{"formula": "marcasite-type NiSe₂", "sg": "Pnnm, No. 58", "xc": "PET-OMat-S (machine-learned potential)", "heat of formation [eV per atom]": -0.2, "measured": "NiSe2 (Pa-3): formation enthalpy -108.9 kJ/mol (298 K, quoted from Gmelin's Handbook of Inorganic Chemistry)"}
{"formula": "monoclinic Ag₂MgSiS₃Se", "sg": "Cm, No. 8", "xc": "LAK", "remark": "doubtful: it includes the strain energy of another functional's geometry", "heat of formation [eV per atom]": -0.8}
{"formula": "cubic TaNi₅", "sg": "F4̄3m, No. 216", "xc": "hybrid DFT (HSE06)", "heat of formation [eV per atom]": -0.1}
{"formula": "orthorhombic CdHg₄S₅", "sg": "Imm2, No. 44", "xc": "PET-OMat-S (machine-learned potential)", "heat of formation [eV per atom]": -0.2}
{"formula": "rhombohedral CdCN₂", "sg": "R3̄m, No. 166", "xc": "PET-OMat-S (machine-learned potential)", "heat of formation [eV per atom]": 0.0}
{"formula": "tetragonal La₆Pb₃O₂", "sg": "I4/mmm, No. 139", "xc": "DFT (r2SCAN)", "heat of formation [eV per atom]": -1.7}
{"formula": "V4RhAu3", "sg": "I4/mmm", "xc": "DFT (r2SCAN)", "heat of formation [eV per atom]": -0.1}
{"formula": "trigonal W₃TiV₂C₆", "sg": "P3m1, No. 156", "xc": "PET-OMAD-S (machine-learned potential)", "heat of formation [eV per atom]": -0.3}
{"formula": "tetragonal LiRbNa₂S₂", "sg": "P4mm, No. 99", "xc": "DFT (r2SCAN)", "heat of formation [eV per atom]": -1.2}
{"formula": "LiNbO3-type ZnGeO₃", "xc": "SevenNet-l3i5 (machine-learned potential)", "heat of formation [eV per atom]": -1.5}
{"formula": "tetragonal Ti₆Au₄InPb", "sg": "I4/mmm, No. 139", "xc": "DFT-PBEsol", "heat of formation [eV per atom]": -0.3}
{"formula": "monoclinic Ca₅As₅P₃", "sg": "Cm, No. 8", "xc": "LAK", "remark": "doubtful: it includes the strain energy of another functional's geometry", "heat of formation [eV per atom]": -0.9}